Calculated properties

With optB86b-vdW, we obtain for ordered Mg0.25Zn0.75Te (P-43m) (+3% biaxial strain parallel to (110), zero out-of-plane strain) a calculated minimum direct band gap of 0.943 eV. In experiments on unstrained Mg0.25Zn0.75Te (alloy, F-43m), the band gap is 2.4 eV (UV-vis-NIR transmittance). Calculations on In4S4TeSe (Imm2) with r2SCAN+D3(BJ) yield a calculated minimum direct band gap of 1.990 eV. With HSE, we obtain for CaBeSi (F-43m) a calculated minimum direct band gap of 1.976 eV. Calculations on ZrCuSiAs-type LaZnAsO with HSE yield a calculated minimum direct band gap of 1.348 eV. Measurements on LaZnAsO (P4/nmm) find a band gap of 1.5 eV (tetragonal ZrCuSiAs-type, quoted from earlier work). Calculations on NaAgCdSiTe4 (I-4) (using the NaAgZnSiTe4 cell parameters) with LDA yield a calculated minimum direct band gap of 1.076 eV. With HSE, we obtain for Sn5SeTe4 (R-3m) (on the lattice of Pb5SeTe4) a calculated minimum direct band gap of 0.376 eV. Calculations on calcium fluoride (P-62m) with HSE yield a calculated minimum direct band gap of 9.367 eV. As measured, CaF2 (fluorite, Fm-3m) has a smallest direct gap of 11.7 eV (single crystal, Γ15-Γ1 interband transition, above exciton peak, reflection spectra). Calculations on InGa2AlAs4 (R3m) with HISS yield a calculated minimum direct band gap of 1.409 eV.